DFT results

Within DFT-LDA, the (001) surface plane of Pt (#225) (15.6 Å slab) (remark: doubtful) is found to have a density of states within about 0.2 eV of the Fermi level of 1.843 states/eV per atom.
Ni2AuAlSb2 (R3m) was studied in MACE-MPA-0 (machine-learned potential), where its energy of formation equals -0.2 eV per atom.
tetradymite-type Sb2SeTe2 (#166) was studied in PBE+D3(BJ), where its lattice constant a equals 4.186 Å, its lattice constant c equals 29.32 Å, its density equals 6.466 g/cm³, its mean distance to the nearest neighbour equals 2.985 Å and its mean spacing of the layers equals 9.774 Å. Experiment gives it a = 4.178, c = 29.896 Å (rhombohedral tetradymite, 300 K, hexagonal setting, powder XRD).
Zn_Ga (next to 3 P and 1 Sb) in As2Ga5P2Sb (#8) (1 out of 15) was studied in DFT (PBE), where its lattice constant a equals 6.987 Å, its lattice constant b equals 4.037 Å, its lattice constant c equals 16.87 Å, its mean distance from the doped site to its 4 nearest neighbours equals 2.490 Å and its change in volume per atom equals -0.802 %.
iron antimonide (FeSb2) (#58) was studied in DFT (PBEsol), where its energy of formation equals -0.1 eV per atom. Experimentally, it has a formation enthalpy of -15.1 kJ/mol (298 K).
Within DFT (PBEsol), magnesium cadmium zinc oxide (Mg2CdZnO4) (#6) is found to have a shear modulus (Hill average) of 34.63 GPa, a Young's modulus (Hill average) of 94.85 GPa and a Poisson's ratio (Hill average) of 0.369.
The (11-20) surface plane of cadmium selenide (CdSe) (#194) (10.2 Å slab) was studied in r2SCAN meta-GGA, where its surface energy equals 0.4 J/m².
As2O6Pb (#162) was studied in DFT (PBEsol), where its shear modulus (Hill average) equals 55.65 GPa, its Young's modulus (Hill average) equals 144.8 GPa, its elastic constant C11 equals 255.2 GPa, its elastic constant C12 equals 109.1 GPa, its elastic constant C13 equals 71.78 GPa and its elastic constant C33 equals 139.9 GPa.
Within DFT (PBE), the (010) surface of HfVO4 (Pc) (14.8 Å film) is found to have a mean distance to the nearest neighbour of 1.883 Å, a distance between the film's outermost nuclei of 14.35 Å and a shortest distance between two atoms of 1.731 Å.
In_Pt (site 3 of 3) in ordered PtS0.25Se1.75 (#6) (1 out of 8) was studied in rev-vdW-DF2, where its density of states within about 0.4 eV of the Fermi level equals 0.243 states/eV per atom.
The (10-10) surface of AuCu3Sn4 (P-3m1) (11.0 Å film) was studied in DFT (PBEsol), where its density of states within about 0.2 eV of the Fermi level equals 0.472 states/eV per atom.
Within DFT (PBE), ordered ScGa0.5Al0.5 (#65) is found to have a lattice constant a of 6.316 Å, a lattice constant b of 7.680 Å, a lattice constant c of 3.160 Å, a density of 4.044 g/cm³, a mean distance to the nearest neighbour of 2.945 Å and a mean distance from Sc to its 12 nearest neighbours of 3.017 Å.
The (11-20) surface plane of ordered Mg0.5Cd0.5Te (#156) (6.9 Å slab) was studied in DFT (PBEsol), where its surface energy equals 0.3 J/m².
Within DFT (PBE), the (11-20) surface of Ni2AsI (P-6m2) (3.7 Å film) is found to have a surface energy of 0.1 J/m².
A two-dimensional crystal of S2Se2SnZr was studied in PET-MAD-S 1.6 (machine-learned potential), where its energy of mixing from ZrSnSe4 and ZrSnS4 as such sheets equals 17.30 meV/atom.
Within DFT (PBE), the (001) surface of rutile TiO2 (P42/mnm) (7.4 Å film) is found to have a mean distance to the nearest neighbour of 1.881 Å, a distance between the film's outermost nuclei of 5.956 Å and a shortest distance between two atoms of 1.811 Å.